DFT results

Experimentally, unstrained Ba2IrO4 (K2NiF4-type layered perovskite, tetragonal, I4/mmm) has a = 4.03, c = 13.333 Å. We ran DFT (LDA) on Ba$_{2}$IrO$_{4}$ (I4/mmm, No. 139) (+1.5% uniaxial deformation along [100]) and found that its lattice constant c is 13.03 Å, its ρ is 8.617 g/cm^3, its mean distance to the closest neighbouring atom is 2.166 Å, its minimum first-shell coordination distance d$_{min}$ of Ir is 1.960 Å, its longest Ir bond length in the first coordination shell is 2.029 Å and its mean lateral strain ε$_{lat}$ is -0.447 %.

When LaYAl$_{2}$O$_{6}$ (I$\bar{4}$2m, No. 121) (+0.8% uniaxial deformation along [100]) is calculated with DFT (PBE), the lattice constant c is 7.580 Å, the ρ is 5.812 g/cm^3, the mean distance to the closest neighbouring atom is 2.011 Å, the minimum first-shell coordination distance d$_{min}$ of Y is 2.350 Å, the longest Y bond length in the first coordination shell is 2.350 Å and the mean lateral strain ε$_{lat}$ is -0.172 %.

When GaAlO$_{3}$ (R$\bar{3}$, No. 148) (under biaxial strain of -1.2% in the (10$\bar{1}$0) plane) is calculated with DFT (PBE), the lattice constant c is 13.25 Å, the ρ is 5.181 g/cm^3, the mean distance to the closest neighbouring atom is 1.886 Å, the minimum first-shell coordination distance d$_{min}$ of Al is 1.870 Å, the longest Al bond length in the first coordination shell is 1.982 Å and the strain perpendicular to the (10$\bar{1}$0) plane is 0.830 %.

We ran DFT (PBEsol) on MgY2Ge2 (P4/mbm) (+1.5% biaxial strain in the (100) plane) and found that its lattice constant c is 4.252 Å, its ρ is 5.208 g/cm^3, its mean distance to the closest neighbouring atom is 2.750 Å, its minimum first-shell coordination distance d$_{min}$ of Mg is 2.826 Å, its longest Mg bond length in the first coordination shell is 2.895 Å and its strain perpendicular to the (100) plane is -1.023 %.